According to HSE06, the gallium aluminum nitride Ga2AlN3 (space group Imm2) ((001) in-plane biaxial strain of +2%) has a computed bandgap of 3.60 eV. Experiment gives Ga2AlN3 (alloy, P63mc) a band gap of 4.09 eV (film, photoluminescence peak).